Calculated properties

When C₆H₁₀Cl₄N₄Ni (P1̄) (on the lattice of C6H10Cl4N4Pt) is calculated with HSE06+D3(BJ), the calculated band gap E_g is 3.7 eV.
When CoLaPt₃Rh (Imma) is calculated with AM05 (remark: not the ground state), the magnetic moment is 0.3 μB/atom.
When Hg2ZnSeTe2 (P3m1) is calculated with vdW-DF, the isotropic shear modulus μ (Hill approximation) is 10.87 GPa, the aggregate Young's modulus Y (VRH) is 29.73 GPa, the elastic tensor component C11 is 53.67 GPa, the elastic tensor component C12 is 31.16 GPa, the elastic tensor component C13 is 25.59 GPa and the elastic tensor component C33 is 64.06 GPa.
When beta-molybdenum digermanide (+3% uniaxial strain along [100]) is calculated with vdW-DF-cx, the mean atomic volume is 15 Å³ per atom. When unstrained MoGe2 (Pnma) is measured, the volume is 15.65 Å³/atom (diffraction).
When CeInLi₂ (P4/mmm) is calculated with r²SCAN, the mean atomic volume is 21 Å³ per atom.
We ran GGA-PBEsol on AsLiMgO₄ (I4̄) and found that its E_f is -2.0 eV per atom.
When cubic titanium disulphide (Fd3̄m) (+2.25% shear strain between [001] and [110]) is calculated with HSE12s, the calculated smallest direct gap is 0.235 eV.
We ran r²SCAN on Ba₃HfMn₂O₉ (P3̄m1) (remark: doubtful) and found that its conduction-band effective mass is 0.60 m_e.